Q: What does BLYP give for BaAgGa₃ in I4mm, No. 107 (ε_biax = +0.8% in the (001) plane)?
A: The V/N is 26.0 Å3/atom.

Task: estimate the HSE result for K2TiTeO6 in Fm-3m.
Answer: V/N 11.8 Å3/atom

Task: estimate the rVV10 result for PbB₂S₂OF₂ in Cm, No. 8.
Answer: V/N 15.8 Å3/atom

Q: What does TM give for BaAu₂Si₂ in Fmmm, No. 69?
A: The V/N is 20.6 Å3/atom.

Task: estimate the N12 result for In₃PAs₂ in Pmm2, No. 25.
Answer: V/N 27.0 Å3/atom

Q: What does SG4 give for BaMgAu₂Sn in F222, No. 22?
A: The V/N is 24.8 Å3/atom.

In experiments on CaTe (Fm-3m), the volume is 31.93 Å³/atom (diffraction).
Q: What does PET-OMat-S (machine-learned potential) give for rock-salt CaTe in Fm-3m?
A: The V/N is 32.8 Å3/atom.

Q: What does r²SCAN give for NaRuO₃ in P2₁/m, No. 11?
A: The V/N is 11.8 Å3/atom.

Q: What does r2SCAN+D3(BJ)-ATM+SOC give for K₂ThSb₂ in P3̄m1, No. 164?
A: The V/N is 37.0 Å3/atom.

Task: estimate the GFN1-xTB (tight binding) result for Mo₃S₄SeTe in Cm, No. 8 (remark: doubtful: it relaxed to a cell whose proportions differ from the given one's by over 8%).
Answer: V/N 18.5 Å3/atom

Q: What does GGA-PBEsol give for ordered Cd₀.₅Zn₀.₅S in I4̄2d, No. 122?
A: The V/N is 21.8 Å3/atom.

In experiments on FeCo2Ga (Fm-3m), the volume is 11.80 Å³/atom (diffraction).
Q: What does PET-OMat-S (machine-learned potential) give for FeCo₂Ga in Fm3̄m, No. 225?
A: The V/N is 11.7 Å3/atom.

In experiments on CrPt3 (Pm-3m), the volume is 14.52 Å³/atom (diffraction).
Task: estimate the PET-OMat-S (machine-learned potential) result for Cu3Au-type CrPt₃.
Answer: V/N 14.9 Å3/atom

Task: estimate the HSE result for Cu₂AlSi₂ in P3̄m1, No. 164.
Answer: V/N 14.8 Å3/atom

Q: What does HISS give for Hf3Mn2In in Cmmm (remark: doubtful: a missing or small moment may come from starting with too little spin, or none)?
A: The V/N is 17.8 Å3/atom.

Task: estimate the r²SCAN result for HgGaSe₂ in R3̄m, No. 166.
Answer: V/N 21.9 Å3/atom